At the PBE0 level, TiO2 (titanium(IV) oxide) (space group P4_2/nmc, #137) shows a calculated band gap of 4.71 eV. Measurements on TiO2 (phase not stated) find a band gap of 3.2 eV.
According to DFT-PBE, the (10-10) surface of YAgPb (space group P-62m) (13.1 Å film) has a work function of 3.14 eV.
According to DFT-PBEsol, RhCo(11-20) (space group P-6m2, #187) (7.9 Å film) has a magnetic moment of 1.28 μB/atom.
According to SevenNet-0 (machine-learned potential), CoNi2(0001) (space group P-3m1, #164) (18.0 Å film) has a surface energy of 1.60 J/m2.
At the DFT (LDA) level, the Ge_Sb defect (next to 1 Ga and 3 In) in ordered In0.4Ga0.6As0.6Sb0.4 (space group P1, #1) (1 in 6) (remark: doubtful: the moment doesn't fit the electron count, so bands are partly filled on this k-mesh) shows a net spin moment of the cell of 0.567 μB and a largest spin moment on one atom of 0.093 μB.
According to PW91, Nb3Te4(0001) (space group P6_3/m, #176) (9.0 Å film) has a work function of 4.26 eV.
According to r²SCAN+D3(BJ), an atomically thin sheet of ordered BiSbS1.5Te1.5 (space group Cm, #8) (2 layers) has a calculated smallest direct gap of 0.673 eV.
According to PBE+D3(BJ), Cd substituting for In in HgIn2 (space group I4/mmm) (25% Cd) has a density of states within about 0.4 eV of the Fermi level of 0.388 states/eV per atom.
According to DFT (LDA), a (001)-oriented surface of VSi2 (vanadium disilicide) (space group Fddd, #70) (12.5 Å film) has a surface energy of 2.38 J/m2.
At the PBE+D3(BJ) level, a sheet of WTiMo2Te8 (space group Pm) (1 layer) (remark: doubtful) shows a work function of 4.85 eV.
At the DFT-PBE level, zinc-blende gallium mononitride(110) (6.4 Å film) shows an electron affinity of 4.25 eV. In experiments on GaN (P63mc), the electron affinity is 4.1 eV (n-type).
According to rev-vdW-DF2, the neutral V_O defect (next to 2 Mg and 2 Sn) in MgSn3O4 (space group Pmm2, #25) (32-atom cell, from the pure elements) has a formation energy of 5.04 eV.
At the WC level, an atomically thin sheet of SnPtSe3S (remark: doubtful) shows an ionization potential of 5.52 eV.
According to DFT-PBEsol, body-centered cubic strontium(110) (16.5 Å film) has a work function of 2.55 eV. When Sr (Fm-3m) is measured, the work function is 2.74 eV (mean of literature values, surface cleanliness less certain).
According to DFT-PBE, the neutral V_Mg defect in ordered Mg0.5Zn0.5F2 (space group Cmmm, #65) (24-atom cell) has a net spin moment of the cell of 2 μB and a largest spin moment on one atom of 0.164 μB.
At the PBE+D3(BJ) level, RhAsI (space group P3m1, #156) shows a lattice constant a of 3.777 Å, a lattice constant c of 5.324 Å, a density of 7.694 g/cm³, a mean distance to the nearest neighbour of 2.547 Å and a mean spacing of the layers of 5.324 Å.
At the SCAN level, ordered Cd0.5Zn0.5O(11-20) (space group R3m, #160) (6.9 Å film) (remark: doubtful: it includes the strain energy of another functional's geometry) shows a surface energy of 0.85 J/m2.
According to DFT-PBEsol, HfZrCN(11-20) (space group P3m1, #156) (6.4 Å film) has a density of states within about 0.2 eV of the Fermi level of 0.533 states/eV per atom.
According to PET-OMat-S (machine-learned potential), Au4Al(10-11) (space group R-3m, #166) (7.7 Å film) has a surface energy of 0.77 J/m2.
At the PBE+D3(BJ) level, an atomically thin sheet of HfSSe (space group P2_1/m, #11) (3 layers) shows a calculated smallest direct gap of 0.674 eV.
According to PBE+D3(BJ), a sheet of ZrSSe (space group P3m1) (3 layers) has a cleavage energy of 0.46 J/m2.
At the revPBE level, antiperovskite Ti3InC shows a density of states within about 0.4 eV of the Fermi level of 0.709 states/eV per atom.
According to PET-MAD-S 1.6 (machine-learned potential), ordered Sn0.25Si0.25Ge0.5 (space group R3m, #160) has a formation energy of 0.08 eV/atom.
At the RPBE level, the I_Se defect (2-fold site) in LiPSe2 (space group Cc, #9) (under +2.4% of biaxial strain in the (100) plane (on the ordered crystal's own axes), 1 in 16) (remark: doubtful: it includes the strain energy of another functional's geometry) shows a substitution energy of 0.96 eV.
According to MACE-MPA-0+D3(BJ) (machine-learned potential), an atomically thin sheet of InTe (indium(II) telluride) (space group P6_3/mmc, #194) (1 layer) has a cleavage energy of 0.28 J/m2.
According to HSE06@PBE, the (010) surface of GaAl3S6 (space group Cm) (5.4 Å film) has a calculated smallest direct gap of 2.866 eV.
According to DFT-r2SCAN, YHf2Zr (space group Pmm2) has a lattice constant a of 3.298 Å, a lattice constant b of 5.186 Å and a lattice constant c of 5.764 Å.
At the PET-MAD-S 1.6 (machine-learned potential) level, the neutral Li_i defect in NbWS4 (space group P-6m2, #187) (24-atom cell, from the pure elements) (remark: doubtful: it includes the strain energy of another functional's geometry) shows a formation energy of -1.91 eV.
At the DFT-PBE level, the neutral Sn_Si defect (site 2 of 4) in ordered Sn0.125Si0.875 (space group P-4m2, #115) (32-atom cell) shows a mean outward shift of the defect site's first shell of neighbours of 0.157 Å and a largest shift of a host atom of 0.160 Å.
According to DFT-PBEsol, a sheet of SnMoS2Se2 (space group Pm) (2 layers) has a work function of 5.64 eV.
At the DFT (LDA) level, the neutral K_i defect in KCoO2 (space group Cmme, #67) (32-atom cell) (remark: doubtful) shows a net spin moment of the cell of 0.005 μB and a largest spin moment on one atom of 2.143 μB.
At the DFT-PBEsol level, AuAgZn2 (space group Fm-3m) shows a lattice constant a of 6.241 Å. In experiments on it, a = 6.296 Å (diffraction).